DFT results

Crystal, Symmetry, Case, Functional, Remark, Result, experiment
MoTaO₄, "P-42₁m, tetragonal", -, CHGNet 0.3.0 (machine-learned potential), doubtful: it relaxed to a cell whose proportions differ from the given one's by over 8%, atomic volume 12 Å³ per atom, -
Hf₄AuGeN₂, "P-6m2, hexagonal", -, OFR2, -, "near-Fermi-level density of states (DOS, window half-width ≈ 0.2 eV) 0.360 states/eV per atom", -
hexagonal ZnTe, "P6₃mc, hexagonal", [1-100]–[11-20] shear strain: +2.25%, r2SCAN, -, strain energy E_s 1.114 meV per atom; tangential stress 0.553 GPa, -
MgPt2In, I4/mmm, -, PBEsol, -, E_form -0.7 eV per atom, -
MgScPdSn, "F-43m, cubic", -, BLYP, -, lowest zone-center optical phonon frequency (negative if imaginary) 28.85 cm^-1, -
Mg₃CdHg₂Se₂Te₄, "P1, triclinic", -, PBEsol, doubtful: it relaxed to a cell whose proportions differ from the given one's by over 8%, one-third of the trace of the high-frequency dielectric tensor 7.993; n_∞ (orientational average) 2.827, -
ScAuTe₂, "R-3m, rhombohedral", -, PBEsol, -, bulk modulus K 42 GPa, -
Zr₂HfS₂Se₄, "P3m1, trigonal", at the lattice parameters of Zr₂PtS₂Se₄, r2SCAN+rVV10, without LO-TO splitting, highest phonon wavenumber at q = 0 (without LO–TO splitting) 329 cm^-1, -
PdNO2F6, Cmmm, at 1.5 GPa, r2SCAN+D3(BJ), -, lowest zone-center optical phonon frequency (negative if imaginary) -31.56 cm^-1, -
Ba₂Bi₂O₂TeS₂, "C2/m, monoclinic", -, HSE12s, -, atomic volume 28 Å³ per atom, -
ZrPtGe, P-6m2, -, TM, -, atomic volume 17 Å³ per atom, "ZrPtGe (Pnma): volume = 16.91 Å³/atom (295 K, diffraction)"
MgYZn₂Hg, "I-4m2, tetragonal", -, HSE06, -, "near-Fermi-level density of states (DOS, window half-width ≈ 0.2 eV) 0.444 states/eV per atom", -